Computed values

Q: What does PET-OMat-S+D3(BJ) (machine-learned potential) give for GeSe2 [Fdd2]?
A: The formation energy is -0.22 eV per atom.
Experimentally, GeSe2 (P21/c) has a formation enthalpy of -0.353 eV per atom (by combustion calorimetry in fluorine).

Q: What does DFT-HSE06 give for the (0 0 1) face of ZrHg₃Se₂Br₆ [P2₁/c, #14] (6.8 Å thick film)?
A: The electron affinity is 3.56 eV.

Task: estimate the DFT-r2SCAN result for Ru-site As in B2 RuTi (1 in every 16 substituted).
Answer: lattice constant a 3.071 Å, mean distance from the doped site to its 8 nearest neighbours 2.699 Å and change in volume per atom 0.403 %

Q: What does DFT-PBEsol give for the neutral Si vacancy (site 3 of 7) in Ni₇PdGeSi₇ [Pm, #6] (32 atoms/cell)?
A: The density of states within about 0.4 eV of the Fermi level is 0.308 states/eV per atom.

Task: estimate the PBEsol+D3 result for the neutral P vacancy (site 2 of 4) in ordered AlP₀.₇₅As₀.₂₅ [Amm2, #38] (32-atom simulation cell, with respect to the elemental phases) (remark: doubtful: it includes the strain energy of another functional's geometry).
Answer: formation energy 4.11 eV

Q: What does PET-OMAD-S (machine-learned potential) give for the (010) surface of CuFe2S3 [Pnma] (9.6 Å film)?
A: The surface energy is 0.82 J/m².

Task: estimate the DFT-r2SCAN result for CoFeMn₁₄ [P4/mmm, #123] (remark: doubtful: two programs disagree under PBEsol).
Answer: density of states within about 0.4 eV of the Fermi level 0.856 states/eV per atom

Q: What does DFT-HSE06 give for the (0 1 0) face of HgAg₂SiS₃Se [Cm, #8] (7.9 Å thick film)?
A: The calculated band gap is 2.54 eV.

Task: estimate the PET-MAD-S 1.6 (machine-learned potential) result for Pb substituting for Ti (next to 6 N) in Ti5Al2CN2 [R-3m] (1 in 20).
Answer: substitution energy 9.28 eV

Task: estimate the DFT-HSE06 result for the (1 0 0) face of Al₃V₅ [I-4m2, #119] (9.2 Å thick film).
Answer: work function 4.55 eV

Q: What does DFT-r2SCAN give for a neutral Pd-on-Cu antisite defect (next to 8 Cu, 2 Pd and 2 Pt) in Cu₆PdPt [P4/mmm, #123] (32 atoms/cell)?
A: The density of states within about 0.4 eV of the Fermi level is 0.414 states/eV per atom.

Task: estimate the DFT-r2SCAN result for Zr4Co4AlGa [C2/m].
Answer: formation energy -0.41 eV per atom

Task: estimate the optB88-vdW result for the (110) surface of WPt2Ni2 [C2/m] (9.5 Å film) (remark: doubtful: it includes the strain energy of another functional's geometry).
Answer: surface energy 2.77 J/m²

Task: estimate the OFR2 result for the (10-11) face of Al₂Au₃ [R-3m, #166] (10.5 Å thick film).
Answer: work function 4.52 eV

Task: estimate the DFT-HSE06 result for PtRbO₆I [P312, #149].
Answer: calculated widest gap near the Fermi level 3.959 eV and calculated gap between filled and empty levels 3.959 eV

Q: What does DFT-PBEsol give for the neutral Ta vacancy (site 1 of 3) in VNb₃Ta₄C₈ [P2/m, #10] (32 atoms/cell)?
A: The density of states within about 0.4 eV of the Fermi level is 0.364 states/eV per atom.